VSn2TaO8 (Immm) by DFT (PBEsol) => heat of formation -2.16 eV per atom
CoCu2Al4 (C2/m), +3% biaxial strain in the (001) plane by EAM (force field) (remark: doubtful: it relaxed to a cell whose proportions differ from the given one's by over 8%) => V/N 14.9 Å³/atom
RhZn2Ga (P21/m), +1% biaxial strain in the (001) plane by DFT (r2SCAN) => cell length a 5.249 Å, unit cell dimension b 4.175 Å, c 5.276 Å, density 8.862 g/cm3, avg. NN distance r_NN 2.508 Å, minimum first-shell distance around Zn 2.436 Å
Ba2BiNbO6 (#87) by hybrid DFT (HSE06) => V/N 15.6 Å³/atom
Ti7Mn2 (#12), +1.6% biaxial strain in (001), no Poisson relaxation by OFR2 => calculated E_g 0.00 eV
HfGeSi2O8 (#143) by DFT (r2SCAN) => heat of formation -2.82 eV per atom
wurtzite CdO, initial structure: wurtzite by DFT (PBEsol) => bulk modulus B_0 103 GPa; vs experiment: CdO (Fm-3m): bulk modulus 150 GPa (powder, high-pressure X-ray diffraction)
UIrSi2 (#71) by DFT (PBEsol) => density 11.81 g/cm3, avg. NN distance r_NN 2.517 Å, cell length a 4.191 Å, unit cell dimension b 8.377 Å, c 15.58 Å, average distance from the Si site to the atoms in its nearest-neighbour shell 2.416 Å
CH3F2NOS (#2), +1% biaxial strain parallel to (100) by rVV10 => V/N 11.3 Å³/atom
Nb5CrMn4 (#123), -4.5% biaxial strain parallel to (001) by hybrid DFT (HSE06) (remark: doubtful: a missing or small moment may come from starting with too little spin, or none) => largest atomic spin magnetic moment 0.004 μB
triclinic CaGe2O5 by SCAN => median energy of optical transitions 10.51 eV
Rb2PdH6 (#225) by PET-OMat-S+D3(BJ) (machine-learned potential) => heat of formation -0.26 eV per atom
AgCuHgGeTe4 (#82), -0.8% [110] uniaxial strain by DFT (PBEsol) => total energy per atom referenced to zero strain 0.272 meV per atom, σ (uniaxial, tension positive) -0.357 GPa
BClBrI (#11), +1% biaxial strain in (010), no Poisson relaxation by GW (G0W0 from HSE06) => calculated E_g (direct) 6.821 eV
PdTa2O6 (P42/mnm) by DFT (r2SCAN) => heat of formation -2.41 eV per atom
CrCo2Te4 (#12), constrained to the CrRh2Te4 lattice by hybrid DFT (HSE06) => largest atomic spin magnetic moment 3.473 μB
orthorhombic NiGe, +1% biaxial strain parallel to (001) by DFT (r2SCAN) => cell length a 5.379 Å, unit cell dimension b 3.468 Å, c 5.749 Å, density 8.135 g/cm3, avg. NN distance r_NN 2.330 Å, minimum first-shell distance around Ni 2.330 Å; vs experiment: NiGe (Pnma): a = 5.381, b = 3.428, c = 5.811 Å (diffraction, on the paper's own axes)
Sr2Zn3Ga4Si (P-4m2), +0.8% biaxial strain in the (001) plane by DFT (r2SCAN) => V/N 20.3 Å³/atom
ordered InP0.6Sb0.4 (#44) by vdW-DF2 (remark: doubtful: it includes the strain energy of another functional's geometry) => heat of formation -0.08 eV per atom
InGa2NAs2 (#156) by hybrid DFT (HSE06) => calculated E_g 0.00 eV
CsGeBiCl6 (#149) by hybrid DFT (HSE06) => calculated E_g 4.01 eV
CaCuO2 (Cmmm), +1.5% uniaxial strain along [001] by DFT (r2SCAN) => V/N 11.8 Å³/atom
SrFeCr2O8 (P-3m1) by PBEsol+SOC => calculated E_g 0.00 eV
BaZrPI (#160) by DFT (r2SCAN) (remark: doubtful: the average over energy may be far from the value at the Fermi level itself, and can even change the other way) => density of states within about 0.2 eV of the Fermi energy 0.349 states/eV per atom
Mn2IrRh2PtAl2 (#115), P-4m2 ordered phase, 100% dissimilar pairs by DFT (PBEsol) => density of states within about 0.4 eV of the Fermi energy 0.399 states/eV per atom, spin polarization near E_F 44.85 %, largest atomic spin magnetic moment 3.598 μB
MnSb (#63) by DFT (LDA) => density of states within about 0.4 eV of the Fermi energy 1.062 states/eV per atom, spin polarization near E_F -43.90 %, largest atomic spin magnetic moment 2.544 μB; vs experiment: MnSb (NiAs type, P63/mmc): ordered moment 3.3 μB (powder, for Mn, 293 K, magnetic form factor extrapolated to zero scattering vector, neutron diffraction)
Ru7Ge3Si (#187) by MACE-MPA-0 (machine-learned potential) => V/N 14.7 Å³/atom
AgZnIn2 (#166), -1.2% biaxial strain parallel to (0001) by hybrid DFT (HSE06) => calculated E_g 0.00 eV
W5AlN6 (P3m1) by MACE-MPA-0 (machine-learned potential) => wavenumber of the lowest-lying optical phonon at the Brillouin zone centre (negative if imaginary) 34.94 cm⁻¹
Hf2GeSiO8 (P2/m) by MS1 => directional harmonic mean hole mass ⟨1/m_h*⟩⁻¹ 1.736 m₀
Ba6CdAu (#139) by PET-MAD-S 1.6 (machine-learned potential) => wavenumber of the lowest-lying optical phonon at the Brillouin zone centre (negative if imaginary) 32.21 cm⁻¹
AgCuInTe3 (#8) by MACE-MPA-0 (machine-learned potential) (remark: without LO-TO splitting) => maximum zone-center phonon frequency (no LO-TO splitting) 164 cm⁻¹